crystal; symmetry; system; theory; remark; result; measured
Sc2CrN3; I4/mmm; in the Sc2TiN3 lattice; r²SCAN; without LO-TO splitting; highest Γ-point phonon frequency 635 cm^-1; -
BaY2O4; Fd-3m; -; r2SCAN+D3(BJ)-ATM; -; direction-averaged hole mass m_h (harmonic mean) 1.424 m_e; -
SrMgPdSi2; I-4m2; -; HISS+SOC; -; volume 19.7 Å³/atom; -
LaIrH6; R-3m; -; r2SCAN+D3(BJ); -; "wavenumber of the lowest-lying optical phonon at the Brillouin zone centre (negative if imaginary) 74.68 cm^-1; average ε_∞ 6.233; polarization-averaged long-wavelength refractive index 2.497; linear birefringence (e-ray index minus o-ray index) 0.022"; -
Mg3Zn3S2Te3Se; Cm; +2% axial strain along [010] at fixed cross-section; HSE; -; computed minimum direct energy gap 2.465 eV; -
Y2Au2Al; Cmmm; -; r²SCAN; -; volume 22.5 Å³/atom; -
wurtzite BN; -; +0.5% (11-20) biaxial strain; r²SCAN; -; "wavenumber of the lowest-lying optical phonon at the Brillouin zone centre (negative if imaginary) 484.3 cm^-1; Tr(κ_L)/3 at 300 K 619.2 W/m-K; phonon thermal conductivity perpendicular to the c-axis at 300 K 635.4 W/m-K; lattice contribution to the c-axis thermal conductivity at 300 K 586.9 W/m-K; average κ_L at 300 K (isotopically pure) 1227 W/m-K"; "unstrained BN (P63/mmc): thermal conductivity = 420 W/(m K) (in the basal plane, 295 K, time-domain thermoreflectance), thermal conductivity = 4.8 W/(m K) (along c, 295 K, time-domain thermoreflectance); unstrained BN (cubic, F-43m): thermal conductivity = 6 W/(cm K) (300 K)"
InCdBiBr6; P312; -; HSE; -; highest Γ-point phonon frequency of the simulation cell 153.0 cm^-1; -
CoCuAl; P4/nmm; -; SCAN; doubtful: it includes the strain energy of another functional's geometry; formation energy from the elements -0.34 eV/atom; -
Hf2Rh6C; Fm-3m; -; r²SCAN; -; electrical resistivity at 300 K 21.0 micro-ohm cm; -
LaCo2B2; I4/mmm; biaxially strained by -3% in the (001) plane, cell otherwise fixed; HSE; without LO-TO splitting; highest Γ-point phonon frequency 663 cm^-1; -
SiGeS4; P21; -; rVV10; -; compression modulus 19 GPa; -